Calculated properties

With r2SCAN+SOC, we obtain for InB3As2Sb2 in P-4m2 an energy of formation of 0.21 eV per atom.
Calculations on MoN (molybdenum mononitride) in P63/mmc, no. 194 (biaxially strained by +2.4% in the (10-10) plane, cell otherwise fixed) with PET-OMAD-S (machine-learned potential) (remark: without LO-TO splitting) yield a top optical phonon of 574 cm⁻¹.
Calculations on W3MoS2Se6 in Pmm2 with revTPSS (remark: doubtful: it includes the strain energy of another functional's geometry) yield an energy of formation of -0.66 eV per atom.
Experiment gives unstrained Nb1 O4 Sb1 (Pna21) a volume of 13.47 Å³/atom (diffraction). Calculations on Nb1 O4 Sb1 in Cmc21, no. 36 ((001) in-plane biaxial strain of -1.6%) with SG4 yield a volume of 13.5 Å³ per atom.
With hybrid DFT (HSE06), we obtain for F6 In1 La1 in Fm-3m, no. 225 an elastic constant C44 of 8.95 GPa and a Poisson's ratio (Hill average) of 0.341.
With r2SCAN+rVV10+SOC, we obtain for Al6 Ba2 Cu1 Pd1 in R-3m, no. 166 a calculated band gap of 0.00 eV.
Calculations on S1 Sc2 Se2 in Immm, no. 71 (biaxially strained by +3% in the (001) plane, cell otherwise fixed) with PET-OMat-S+D3(BJ) (machine-learned potential) yield an energy relative to the unstrained cell of 20.70 meV/atom and a mean in-plane stress, positive in tension of 4.600 GPa.
With PET-OMat-S (machine-learned potential), we obtain for C3 Ge2 Si3 Sn4 in Cm, no. 8 a longitudinal speed of sound in a polycrystal of 5.111 km/s, a transverse speed of sound in a polycrystal of 2.908 km/s and an elastic Debye temperature of 353.8 K.
With SCAN+rVV10, we obtain for Ag1 Cu1 La1 Y1 in P4mm, no. 99 a density of states within about 0.2 eV of the Fermi level of 0.714 states/eV per atom and a mean Fermi velocity of 4.530 10⁵ m/s.
With DFT (LDA), we obtain for MoP (molybdenum phosphide) in P-6m2, no. 187 (under uniaxial strain of +2.4% in the [1-100] direction) a density of states within about 0.2 eV of the Fermi level of 0.436 states/eV per atom, a mean Fermi velocity of 5.708 10⁵ m/s, an energy relative to the unstrained cell of 7.513 meV/atom and a uniaxial stress, positive in tension of 6.996 GPa.
With r2SCAN+rVV10, we obtain for Lu2 O6 W1 in I-42m, no. 121 (remark: doubtful) a hole mass (harmonic mean over directions) of 2.064 m_e.
Calculations on Ag1 Rh2 Sc3 in P4/mmm, no. 123 with MACE-MPA-0 (machine-learned potential) yield an energy of formation of -0.77 eV per atom.
With DFT (r2SCAN), we obtain for Ag1 Au3 In1 La1 in R3m, no. 160 a highest zone-centre vibration of the computed cell of 199.5 cm⁻¹.
With WC, we obtain for Al1 Cd1 N3 Si1 in P21, no. 4 a calculated band gap of 2.00 eV.
Calculations on rock-salt ZnO in Fm-3m (-0.75% uniaxial strain along [001]) with DFT (PBEsol) yield an energy relative to the unstrained cell of 0.276 meV/atom and a uniaxial stress, positive in tension of -1.120 GPa.
With DFT (PBEsol), we obtain for C1 Ge2 Si3 in Imm2, no. 44 a calculated band gap of 0.00 eV.
Calculations on As2 Lu1 Na1 O7 in C2, no. 5 with WC yield an energy of formation of -1.93 eV per atom.
In the lab, unstrained MoTe2 (2H hexagonal, P63/mmc) shows a band gap of 0.83 eV. Calculations on hexagonal molybdenum ditelluride (under uniaxial strain of +0.5% in the [11-20] direction) with TASK yield a calculated band gap of 1.05 eV.
With DFT (LDA), we obtain for SrYAl4 in F-43m a volume of 20.6 Å³ per atom.
Calculations on Hf1 V1 Zn1 in P4/nmm, no. 129 with r2SCAN-L (remark: doubtful: it includes the strain energy of another functional's geometry) yield an energy of formation of -0.02 eV per atom.
With HSE12, we obtain for Cu1 Nb3 Ru2 in P4/mmm, no. 123 a calculated band gap of 0.00 eV.
With DFT (LDA), we obtain for Hf2 Mg3 in R-3m, no. 166 a calculated band gap of 0.00 eV.
Calculations on Sc3Al2AgSe8 in R3m with PET-MAD-S 1.6 (machine-learned potential) yield a volume of 23.8 Å³ per atom.
Calculations on Ag2Cu2TiTe4 in I-42m (+1.5% biaxial strain in the (001) plane) with r2SCAN+rVV10 yield a volume of 26.4 Å³ per atom.
Calculations on Ga3B2As5 in R3m with optB86b-vdW (remark: doubtful: it includes the strain energy of another functional's geometry) yield an energy of formation of -0.01 eV per atom.
Calculations on Cu1 P2 Pd1 Sr2 in P-6m2, no. 187 with DFT (r2SCAN) yield an energy of formation of -1.05 eV per atom.
With DFT (PBEsol), we obtain for C1 Lu3 Tl1 in Pm-3m, no. 221 a density of states within about 0.2 eV of the Fermi level of 0.116 states/eV per atom, a shear modulus (Hill average) of 78.80 GPa, a Young's modulus (Hill average) of 184.5 GPa, an elastic constant C11 of 211.7 GPa, an elastic constant C12 of 34.17 GPa and an elastic constant C44 of 72.79 GPa.
With DD-r2SCANH, we obtain for InSiS3 in P-31m (-1% biaxial strain in the (0001) plane) a calculated smallest direct gap of 3.467 eV.
Calculations on Cd2Hg3S3Se2 in Imm2 (+2.4% biaxial strain in the (001) plane, other dimensions held) with DFT (PBEsol) (remark: without LO-TO splitting) yield a top optical phonon of 244 cm⁻¹.
In experiments on Ca3 O1 Si1 (Pnma), the volume is 20.98 Å³/atom (diffraction). Calculations on Ca3 O1 Si1 in Imma, no. 74 with SevenNet-0 (machine-learned potential) yield a volume of 21.1 Å³ per atom.
With mTASK, we obtain for Cs2 I4 In1 Tl1 in P2/m, no. 10 (remark: doubtful) a hole mass (harmonic mean over directions) of 1.750 m_e.
With DFT (r2SCAN), we obtain for ordered In0.2Al0.8As0.4Sb0.6 in Cm, no. 8 (under uniaxial strain of -1% in the [010] direction) (remark: without LO-TO splitting) a top optical phonon of 346 cm⁻¹.